Formula & Space group & Case & Method & Remark & Result & measured \\
\hline
K2PtI2Br2 & Cmmm & - & DFT-PBEsol & - & S-wave velocity of the polycrystalline material 1.156 km/s; θD from the mean sound velocity 115.9 K & - \\
W3ReSSe7 & P1 & - & rVV10 & doubtful: the cell's symmetry or starting geometry may have kept it from a lower structure & electronic density of states near the Fermi level (within about 0.4 eV) 0.218 states/eV per atom & - \\
NbSe2Cl2 & P-1 & - & GLLB-SC & - & hole conductivity effective mass (directional harmonic mean) 2.764 m_e & - \\
rock-salt titanium monocarbide & Fm-3m & Re replacing Ti (Re_{Ti}), 3.7% Re & DFT (r2SCAN) & - & cell parameter a 4.324 Å; avg. dopant–NN distance (6 neighbors) 2.144 Å; lattice volume change on a per-atom basis -0.291 % & - \\
RuRh3Al4 & Pmmm & - & DFT (r2SCAN) & - & electronic density of states near the Fermi level (within about 0.4 eV) 0.179 states/eV per atom & - \\
γ-TiCu & P4/nmm & - & mTASK & - & electronic density of states near the Fermi level (within about 0.4 eV) 0.521 states/eV per atom & - \\
ordered ZnSe0.5Te0.5 & Cm & neutral Se monovacancy (V_{Se}) (site 1 of 3), 36-atom cell, from the pure elements & SevenNet-l3i5 (machine-learned potential) & - & defect formation enthalpy ΔHf 3.18 eV & - \\
Sn2PtS2Se4 & P3m1 & neutral Se monovacancy (V_{Se}) (site 4 of 4), 36-atom cell, from the pure elements & hybrid DFT (HSE06) & doubtful: it includes the strain energy of another functional's geometry & defect formation enthalpy ΔHf 1.30 eV & - \\
(0 0 1) Li4SeO5 surface & C2/c & 11.6 Å film & HSE12s & - & VBM depth below vacuum 6.97 eV & - \\
ordered WS1.5Se0.5 & R3m & - & HSE06+D3(BJ) & - & calculated band gap Eg 1.35 eV & - \\
Cu4Sb4Se3STe4 & Pm & - & HSEsol & doubtful: it includes the strain energy of another functional's geometry & ΔE_mix vs. R-3m CuSbSeTe and R-3m CuSbSTe 0.399 meV per atom & - \\
Ga8Te3Se5 & Cm & sheet, 1 layer & HISS & doubtful & CBM depth below vacuum 3.61 eV & - \\
TiSnS2Se2 & P3m1 & - & r2SCAN+D3(BJ) & - & cell parameter a 3.625 Å; unit cell dimension c 24.09 Å & - \\
Ta3NbC & P-1 & neutral Ta monovacancy (V_{Ta}) (site 1 of 3), 30-atom cell, from the pure elements & DFT-PBEsol & - & defect formation enthalpy ΔHf 3.58 eV & - \\
(0 0 1) ordered Ga0.5Al0.5Cl2 surface & P21/c & 14.1 Å film & DFT-PBEsol & - & calculated band gap Eg 4.27 eV & - \\
Sc3PdGa2 & - & (101) film, about 9 Å thick ({310} on the underlying cubic axes), with Pb for the outermost Ga & hybrid DFT (HSE06) & - & electron work function 3.62 eV & - \\
YGaI & P-3m1 & sheet, 1 layer & r2SCAN+D3(BJ) & - & cleaving energy 0.25 J/m² & - \\
Cs4CuAg3O4 & Fmm2 & - & DFT (LDA) & doubtful & hole conductivity effective mass (directional harmonic mean) 2.978 m_e & - \\
Fe3Co4 & Fmmm & - & PBEsol+DMFT & - & highest long-lived on-site d-electron moment in the paramagnetic (PM) phase 1.956 μ_B; largest unscreened (instantaneous) d-shell local moment 2.482 μ_B & - \\
H3OBr & R3m & - & rVV10 & - & V/N 13.1 Å^3/atom & - \\
Au8Ag3Ga2 & Cmmm & neutral Ag monovacancy (V_{Ag}) (12-fold site), 26-atom cell & r2SCAN+SOC & - & electronic density of states near the Fermi level (within about 0.4 eV) 0.302 states/eV per atom & - \\
(11-20) CdAl4As4Se surface & R3m & 8.1 Å film & N12-SX & - & calculated smallest direct gap 2.138 eV & - \\
Tl4ZrTe4 & C2/m & neutral O at an interstitial site (O_{i}), 27-atom cell, from the pure elements & r2SCAN+rVV10 & - & defect formation enthalpy ΔHf -2.09 eV & - \\
Hf3Co2NiSi3 & P3m1 & - & DFT (r2SCAN) & - & V/N 16.1 Å^3/atom & - \\
La3Pt2NiIn3 & P-62m & - & AM05 & - & electronic density of states near the Fermi level (within about 0.4 eV) 0.698 states/eV per atom & - \\
Fe2Ge3 & P-4c2 & Bi replacing Ge (Bi_{Ge}) (5-fold site), 1 in 24 & DFT (r2SCAN) & doubtful: the cells may be in different spin or electronic states, so their differences needn't come from the stated change & cell parameter a 5.622 Å; unit cell dimension c 9.125 Å; avg. dopant–NN distance (2 neighbors) 2.523 Å; lattice volume change on a per-atom basis 7.798 % & - \\
Ca8Y & I4/mmm & neutral Y-on-Ca antisite (next to 10 Ca and 2 Y), 27-atom cell, Ca-rich & DFT (r2SCAN) & - & defect formation enthalpy ΔHf -0.13 eV & - \\
CuAu-ordered copper indium disulfide & P-4m2 & Mo replacing In (Mo_{In}), 1 in 8 & r2SCAN+D3(BJ)-ATM & doubtful: it includes the strain energy of another functional's geometry & ΔE_sub 1.66 eV & - \\
HfPt8 & I4/mmm & - & DFT (r2SCAN) & - & cell parameter a 8.431 Å; unit cell dimension c 3.962 Å; crystal density 20.51 g cm⁻³; mean nearest-neighbor separation 2.785 Å; shortest interatomic distance 2.774 Å & a = 8.4, c = 3.955 Å (polycrystal, X-ray diffraction at room temperature) \\
rock-salt gallium(III) nitride & Fm-3m & Eu replacing Ga (Eu_{Ga}), 1 in 27 & hybrid DFT (HSE06) & - & calculated energy gap between occupied and unoccupied states 2.072 eV; total spin moment ms of the cell 6 μ_B; max. atomic spin moment ms 5.937 μ_B & - \\
Cd3InAlO6 & R3m & neutral Cd monovacancy (V_{Cd}) (site 3 of 3), 33-atom cell & DFT (r2SCAN) & - & total spin moment ms of the cell 2 μ_B; max. atomic spin moment ms 0.461 μ_B & - \\
Zr6RuPt2Si6 & Immm & - & DFT (r2SCAN) & - & crystal density 7.926 g cm⁻³; mean nearest-neighbor separation 2.555 Å; cell parameter a 5.346 Å; b lattice parameter 8.278 Å; unit cell dimension c 11.43 Å; mean Ru–neighbor distance (4 nearest neighbors) 2.396 Å & - \\